Computed values

At the r2SCAN level, NbRe₂ (space group #164) shows a volume per atom of 15.9 Å³ per atom. According to MACE-MPA-0 (machine-learned potential), ordered Hf₀.₂₅Zr₀.₂₅Ti₀.₅N (space group #47) (+0.8% biaxial strain in the (010) plane) has a volume per atom of 11.1 Å³ per atom. At the vdW-DF-C09 level, CdCl2-type NiI2 (space group R-3m) (remark: not the ground state) shows a volume per atom of 27.1 Å³ per atom. At the LDA level, PbZrO3 (space group P4mm) shows a volume per atom of 14.1 Å³ per atom. As measured, PbZrO3 (Pbam) has a volume of 14.27 Å³/atom (100 K, diffraction). At the PBEsol level, ScLaBiFeO₆ (space group #146) shows a volume per atom of 12.8 Å³ per atom. According to LDA, Pd (space group #227) has a volume per atom of 15.0 Å³ per atom. Experimentally, Pd (Fm-3m) has a volume of 14.71 Å³/atom (diffraction). According to SevenNet-0 (machine-learned potential), Ba2ScTaO6 (space group Amm2) has a volume per atom of 14.5 Å³ per atom. According to PBE, ZrTa2Nb3N6 (space group C2/m) (at 4 GPa) has a volume per atom of 10.9 Å³ per atom. According to PET-MAD-S 1.6 (machine-learned potential), PdPtSn₈ (space group #21) (+1.5% uniaxial strain along [100]) has a volume per atom of 24.3 Å³ per atom. At the PET-OMat-S (machine-learned potential) level, CsCl-type RuSi shows a volume per atom of 12.7 Å³ per atom. According to LDA, H (space group #65) has a volume per atom of 8.6 Å³ per atom. At the CHGNet 0.3.0 (machine-learned potential) level, NiCu₂Zn (space group #123) shows a volume per atom of 12.0 Å³ per atom. Experimentally, NiCu2Zn (P4/mmm) has a volume of 12.01 Å³/atom (diffraction). According to PET-OMAD-S+D3(BJ) (machine-learned potential), ordered GaSe₀.₇₅S₀.₂₅ (space group #156) (-4.5% biaxial strain in the (0001) plane) has a volume per atom of 20.7 Å³ per atom. At the rigid-ion Morse (force field) level, Sc₂TiSiO₇ (space group #8) (-0.5% uniaxial strain along [100]) shows a volume per atom of 12.5 Å³ per atom. At the PET-OMAD-S (machine-learned potential) level, NbSi7C8 (space group P3m1) shows a volume per atom of 10.8 Å³ per atom. According to r2SCAN, PbAl2HfO6 (space group P4/mmm) (at 2 GPa) has a volume per atom of 10.0 Å³ per atom. At the MACE-MPA-0 (machine-learned potential) level, CuCdSn₂O₄ (space group #38) (remark: doubtful: it relaxed to a cell whose proportions differ from the given one's by over 8%) shows a volume per atom of 18.5 Å³ per atom. At the r2SCAN level, Na₂AgScF₆ (space group #225) shows a volume per atom of 16.2 Å³ per atom. According to rigid-ion Morse (force field), ordered Mg₀.₅Zn₀.₅O (space group #141) (-0.5% uniaxial strain along [100]) has a volume per atom of 9.3 Å³ per atom. According to EAM (force field), Pt₂AuAg (space group #10) has a volume per atom of 15.6 Å³ per atom. At the MACE-MPA-0 (machine-learned potential) level, NaI (space group #225) shows a volume per atom of 34.9 Å³ per atom. Experiment gives it a volume of 33.90 Å³/atom (diffraction). At the LDA level, ordered Hg₀.₅Zn₀.₅Te (space group #156) shows a volume per atom of 29.8 Å³ per atom. According to PET-OMat-S (machine-learned potential), Sc₂InAl₃Mg₃O₁₂ (space group #8) (+1.5% biaxial strain in the (001) plane) has a volume per atom of 11.4 Å³ per atom. According to SevenNet-0 (machine-learned potential), CdZnSeTe (space group I-4m2) has a volume per atom of 29.7 Å³ per atom.